Computed values

F<sub>6</sub>GeTl<sub>2</sub> (space group P-3m1), (11-20)-oriented surface, 8.7 Å thin film | PBEsol | specific surface energy 0.20 J m⁻²
CsCl-type RhIn (space group Pm-3m), Pb substituting for Rh, 1 in 16 | r2SCAN | energy of substitution 3.61 eV
cesium nickel bromide CsNiBr<sub>3</sub> (space group P6<sub>3</sub>/mmc), (11-20)-oriented surface, 7.4 Å thin film | LDA | calculated VBM–CBM gap 0.66 eV
Zr-Cd compound ZrCd<sub>3</sub> (space group Pm-3m), (111)-oriented surface, 15.0 Å thin film | HSE03 | density of states N(E) averaged over approximately E<sub>F</sub> ± 0.2 eV 0.660 states/eV per atom
Pu-Ni-Sn compound Pu<sub>2</sub>Ni<sub>2</sub>Sn (space group P4/mbm), (100)-oriented surface, 10.5 Å thin film | HSE06 (remark: not the ground state) | vacuum work function 2.86 eV
Zr-Ti-Zn compound Zr<sub>3</sub>Ti<sub>2</sub>Zn (space group P4/mmm) | r2SCAN | density of states N(E) averaged over approximately E<sub>F</sub> ± 0.2 eV 1.304 states/eV per atom
Pb<sub>4</sub>SSe<sub>4</sub>Sn (space group C2/m) | rev-vdW-DF2 (remark: doubtful: it includes the strain energy of another functional's geometry) | ΔE<sub>f</sub> -0.57 eV/atom
cadmium zinc selenide Cd<sub>2</sub>ZnSe<sub>3</sub> (space group P3m1), In<sub>Cd</sub> (site 2 of 2), substitution level 1/8 | MACE-MPA-0 (machine-learned potential) | energy of substitution 0.50 eV
Zr2Ta2Rh (space group I4/mmm), (101) surface, 6.5 Å film | r2SCAN | calculated VBM–CBM gap 0.00 eV
zirconium nickel silicide ZrNi<sub>2</sub>Si<sub>2</sub> (space group I4/mmm), Hf<sub>Zr</sub>, substitution level 1/5 | AM05 (remark: doubtful: it includes the strain energy of another functional's geometry) | energy of substitution 0.32 eV
Ga-III | r2SCAN+rVV10 | volume 17.6 Å³ per atom; vs experimental value: Ga (Cmcm): volume = 18.68 Å³/atom (257 K, diffraction)
Cr-Ru-Ir-Ga compound CrRuIrGa (space group F-43m), (110)-oriented surface, 4.2 Å thin film | BEEF-vdW (remark: not the ground state) | magnetic moment per atom 0.14 Bohr magnetons per atom